Computed values

crystal & space group & case & theory & remark & result & experimental value \\
\hline
rhombohedral Al2GaInO6 & R-3 & uniaxial strain ∥ [0001]: -0.5% & hybrid DFT (HSE06) & - & computed band gap E$_g$ 5.0 eV & - \\
monoclinic Hg$_4$S$_2$SeTe & #12 & - & DFT (r2SCAN) & - & mean bond length between the Hg site and its 6 nearest neighbours 2.869 Å & - \\
tetragonal Mg$_5$CdPt$_4$Au$_2$ & #139 & 15 GPa & WC & doubtful & N(E) within ~0.4 eV of E$_F$ 0.229 states/eV per atom & - \\
tetragonal ordered Mg$_{0.5}$Cd$_{0.5}$Se & #115 & - & DFT (LDA) & - & volume per atom 26 Å3/atom & - \\
B2 AuMg & Pm-3m & +1.5% biaxial strain in the (001) plane & HSE12+SOC & doubtful: the k-mesh, or the interpolation on it, may be too coarse & softest optical mode frequency at q = 0 (negative if unstable) 193.5 cm-1 & - \\
monoclinic ordered TiS$_{0.5}$Se$_{1.5}$ & #6 & ε_[100] = -1.5%, uniaxial & BEEF-vdW & - & N(E) within ~0.2 eV of E$_F$ 0.243 states/eV per atom; strain energy per atom 0.401 meV atom⁻¹; axial stress under uniaxial loading (tensile positive) -0.232 GPa & - \\
rhombohedral LaNiSi$_2$ & #166 & - & DFT (r2SCAN) & without LO-TO splitting & maximum zone-center phonon frequency (no LO-TO splitting) 329 cm-1 & - \\
tetragonal ordered Sc$_{0.5}$Al$_{0.5}$N & #123 & biaxially strained by -0.8% in the (001) plane & DFT (r2SCAN) & - & softest optical mode frequency at q = 0 (negative if unstable) 86.26 cm-1 & - \\
tetragonal Ba$_3$ZnN$_2$O & #123 & - & DFT-PBEsol & - & volume per atom 21 Å3/atom & - \\
tetragonal Be$_2$ZnCdSe$_4$ & #82 & - & DFT (r2SCAN) & - & ε$_s$ 9 & - \\
orthorhombic TaV$_2$MoP$_4$ & #25 & - & DFT (LDA) & - & computed band gap E$_g$ 0.0 eV & - \\
rhombohedral KMg$_2$Cd$_2$As$_3$ & #166 & - & DFT (r2SCAN) & - & average electron effective mass 0.07 m0 & - \\
monoclinic Sn$_3$Se$_4$ & #12 & - & r2SCAN+rVV10 & - & N(E) within ~0.2 eV of E$_F$ 0.382 states/eV per atom & - \\
LiSc2NbO6 & R3 & - & SevenNet-0+D3(BJ) (machine-learned potential) & - & volume per atom 12 Å3/atom & - \\
rhombohedral Ga$_2$Al$_2$AsSb$_3$ & #160 & - & DFT-PBEsol & - & ΔH$_f$ -0.1 eV per atom & - \\
cubic Ba$_2$LuSbO$_6$ & #225 & - & PBEsol+D3(BJ) & - & computed smallest direct gap 3.520 eV & - \\
orthorhombic Pt$_4$AgTiCu$_4$ & #47 & biaxially strained by -1.5% in the (100) plane & DFT (r2SCAN) & - & softest optical mode frequency at q = 0 (negative if unstable) 44.74 cm-1 & - \\
RbSrH2F & P4/mmm, #123 & - & DFT (r2SCAN) & - & average electron effective mass 0.50 m0 & - \\
monoclinic In$_2$HgTe$_2$ & #11 & - & hybrid DFT (HSE06) & - & ΔH$_f$ -0.2 eV per atom & - \\
GeSiC2 & P-4m2 & at 5 GPa & MACE-MPA-0+D3(BJ) (machine-learned potential) & - & volume per atom 11 Å3/atom & - \\
ilmenite-type magnesium metasilicate & - & - & mBJ & - & computed band gap E$_g$ 8.2 eV & MgSiO3 (enstatite, Pbca): band gap = 8.8 eV (300 K, normal-incidence specular reflectance) \\
GaAl3N3Sb & Cm & - & hybrid DFT (HSE06) & doubtful & N(E) within ~0.2 eV of E$_F$ 0.154 states/eV per atom & - \\
cubic ZrNbMoPd & #216 & - & DFT (r2SCAN) & - & N(E) within ~0.2 eV of E$_F$ 0.790 states/eV per atom; mean carrier speed at the Fermi energy 3.762 10⁵ m/s; Drude plasma energy ħω_p averaged over directions 4.420 eV; orientation-averaged ρλ product 10.37 10⁻¹⁶ Ω m² & - \\
orthorhombic GaAlB$_2$N$_4$ & #38 & biaxially strained by -0.75% in the (001) plane & PET-OMat-S (machine-learned potential) & - & volume per atom 8 Å3/atom & - \\
tetragonal SrScSb & #139 & - & DFT-PBEsol & - & softest optical mode frequency at q = 0 (negative if unstable) 73.08 cm-1 & - \\
Na2PbHgCl6 & R3 & +1.5% uniaxial strain along [1-100] & DFT (r2SCAN) & - & average lateral strain -0.576 % & - \\
hexagonal Pt$_2$Ge & #194 & - & DFT (r2SCAN) & - & N(E) within ~0.2 eV of E$_F$ 0.437 states/eV per atom & - \\
rhombohedral Be$_2$Zn$_3$S$_3$Te$_2$ & #160 & - & DFT-PBEsol & - & computed band gap E$_g$ 0.5 eV & - \\
cubic Au$_3$NbTe$_4$ & #215 & biaxially strained by -3% in the (110) plane & TM & - & strain energy per atom 10.99 meV atom⁻¹; ⟨σ$_∥$⟩ (tension positive) -2.015 GPa & - \\
rhombohedral Sr$_2$FeAuO$_6$ & #148 & - & MACE-MPA-0 (machine-learned potential) & not the ground state & softest optical mode frequency at q = 0 (negative if unstable) 36.28 cm-1 & - \\
wurtzite zinc telluride & - & biaxially strained by +2.4% in the (10-10) plane & hybrid DFT (HSE06) & - & computed band gap E$_g$ 1.9 eV & ZnTe (P63mc): band gap = 2.3 eV (nanostructure, micro-photoluminescence of single nanowires at room temperature) \\
Cu2Sb-type manganese aluminum germanide & #129 & biaxially strained by -2% in the (110) plane & r2SCAN+rVV10 & - & volume per atom 14 Å3/atom & unstrained MnAlGe (P4/nmm): volume = 15.15 Å³/atom (diffraction) \\